Computed values

We ran LDA on WMo3Te8 in P-6m2, no. 187 (-3% strain applied along the [11-20] axis) and found that its V/N is 23.9 Å^3/atom.

When CsRbGeBr3I3 in C2 is calculated with PBEsol, the V/N is 36.6 Å^3/atom.

In experiments on unstrained HfN (Fm-3m), the volume is 11.53 Å³/atom (diffraction). We ran PET-OMat-S (machine-learned potential) on HfN in P6_3/mmc, no. 194 ((0001) in-plane biaxial strain of +1%) and found that its V/N is 11.9 Å^3/atom.

When Cr2HfZrN4 in P2/m, no. 10 is calculated with PET-OMat-S (machine-learned potential), the V/N is 10.3 Å^3/atom.

Experiment gives unstrained SrTiO3 (Pm-3m) a volume of 11.85 Å³/atom (diffraction). When tausonite (SrTiO3) (+2.25% strain applied along the [111] axis) is calculated with rigid-ion Morse (force field), the V/N is 12.2 Å^3/atom.

When GaAlPBi in Pmm2, no. 25 is calculated with rSCAN, the V/N is 25.8 Å^3/atom.

We ran PET-OMat-S (machine-learned potential) on TiCo2PtSi4 in Pm, no. 6 and found that its V/N is 13.6 Å^3/atom.

As measured, GeTe (Fm-3m) has a volume of 27.27 Å³/atom (diffraction). We ran rev-vdW-DF2 on GeTe in P63/mmc and found that its V/N is 27.3 Å^3/atom.

Experiment gives CaSi (Cmcm) a volume of 24.22 Å³/atom (diffraction). We ran r2SCAN on CrB-type CaSi and found that its V/N is 23.8 Å^3/atom.

When MgVPBr in Pmm2 is calculated with MACE-MPA-0 (machine-learned potential), the V/N is 25.4 Å^3/atom.

When ScGd in Pm-3m, no. 221 is calculated with LDA (remark: not the ground state), the V/N is 25.5 Å^3/atom.

When BaSrTi2O6 in Fm-3m, no. 225 (-3% strain applied along the [001] axis) is calculated with PBE, the V/N is 12.5 Å^3/atom.